compound & symmetry & system & functional & theoretical largest energy gap near the Fermi level [eV] & theoretical energy gap between occupied and unoccupied states [eV] & experimental value \\
\hline
2H-SiC & P6$_3$mc & C-site N, 5.56% N & TPSS & 2.482 & 0.000 & undoped SiC (2H, P63mc): band gap 3.2 eV \\
hexagonal SnSSe & P6$_3$mc & neutral interstitial S, under +1.6% of biaxial strain in the (0001) plane (on the ordered crystal's own axes), 24-atom cell & HSE06 & 0.660 & 0.660 & SnSSe (alloy, P-3m1): band gap 1.59 eV (nanostructure, diffuse reflectance) \\
monoclinic SnGe$_3$Se$_3$Te & Pm & Se-site P (next to 3 Ge), 16.7% P & rev-vdW-DF2 & 0.520 & 0.000 & - \\
monoclinic In$_2$GaAl$_3$N$_6$ & Cm & neutral Ga-on-In antisite (site 1 of 2), 36-atom cell & PBEsol & 1.634 & 1.634 & - \\
orthorhombic HfSnO$_4$ & Cmmm & - & PBEsol & 2.280 & 2.280 & - \\
tetragonal ZrGeO$_4$ & P4/nbm & Ge-site In, 1 in 4 & r2SCAN+D3(BJ)-ATM & 4.066 & 0.000 & - \\
BiSbTe3 & - & sheet & HSE06@PBE & 1.191 & 1.191 & - \\
hexagonal InAlO$_3$ & P6$_3$/mmc & - & r²SCAN & 3.015 & 3.015 & - \\
trigonal BeZn$_2$S$_3$ & P3m1 & - & HSE06@PBE & 4.026 & 4.026 & - \\
monoclinic SnGe$_4$SiN$_8$ & C2/m & Ge-site Ga (4-fold site), 1 in 8 & HSE06 & 2.490 & 0.000 & - \\
orthorhombic LiHS & Pmc2$_1$ & S-site P (site 1 of 2), 1 in 8 & PBEsol & 2.040 & 0.573 & - \\
zinc-blende MgSe & - & Se-site I, 3.7% I & r²SCAN & 3.284 & 0.000 & undoped MgSe (zinc blende, F-43m): band gap 4.05 eV (300 K) \\